DFT (PBEsol) run on NiTiLa2O6 (space group P4/mmm) (remark: doubtful) finished: maximum atom-resolved spin moment = 0.482 μB; vs experiment: NiTiLa2O6 (P21/c): ordered moment = 2.05 μB (for Ni, 1.5 K, neutron powder diffraction)
PBE+U run on FeCs2Ge2O6 (space group C222_1) finished: maximum atom-resolved spin moment = 3.710 μB